Computed values

[DFT-LDA] rock-salt InN [Fm-3m]: atomic volume = 13 Å^3/atom; vs lab value: InN (P63mc): volume 15.39 Å³/atom (diffraction)
[SevenNet-l3i5 (machine-learned potential)] KBiZr2O6 [P4/mmm, no. 123]: atomic volume = 15 Å^3/atom
[GGA-PBE] Sb2TeSe [R-3m, no. 166] (remark: doubtful): Fermi velocity averaged over the Fermi surface = 10.42 10⁵ m/s
[mBJ] cadmium silicon arsenide [I-42d, no. 122], with the lattice vectors of ZnSiAs2: hole effective mass (harmonic mean over directions) = 0.262 m₀
[HSE06@PBE] Ga2AlAs3 [Imm2]: calculated direct band gap = 1.619 eV
[r2SCAN meta-GGA] MgCdTe2 [P4/mmm, no. 123], under uniaxial strain of -1.5% in the [001] direction (remark: without LO-TO splitting): highest phonon wavenumber at q = 0 (without LO–TO splitting) = 165 1/cm
[GGA-PBEsol] CuSbOSe [R3m, no. 160]: lowest zone-center optical phonon frequency (negative if imaginary) = 41.74 1/cm
[PET-MAD-S 1.6 (machine-learned potential)] Cd2HgSeTe2 [P3m1, no. 156], (0001) in-plane biaxial strain of -0.75%: atomic volume = 33 Å^3/atom